Computed values

Formula, Space group, Case, Method, Computed band gap [eV], measured
BiSbSe₃, "R3m, No. 160", "two-dimensional crystal, layer count 3", DFT (r2SCAN), 0.53, -
Na₃PN₂O₆, "Imm2, No. 44", "(010) surface plane, 15.7 Å thick film", DFT (PBEsol), 2.28, -
γ-GaSe, "R3m, No. 160", "two-dimensional crystal, layer count 2", DFT (LDA), 1.32, "GaSe (R3m): band gap = 3.0 eV (film, doped, 2 layers, 77 K, Scanning tunnelling spectroscopy)"
LiInBr2I2, P2/m, "sheet, 1 layer", PBE+D3, 1.72, -
perovskite ScGdO₃, -, -, DFT (PBEsol), 3.28, -
BN, P-6m2, "sheet, 2 layers", DFT (LDA), 4.32, "BN (P-6m2): optical gap = 5.83 eV (film, 1 layer, UV-vis absorption)"
orthorhombic RhGe, -, -, rev-vdW-DF2, 0.00, "band gap = 0 eV (B31 (MnP type), a metal, no gap)"
Al2PSb, R3m, "(11-20) surface, 10.3 Å film", hybrid DFT (HSE06), 0.95, -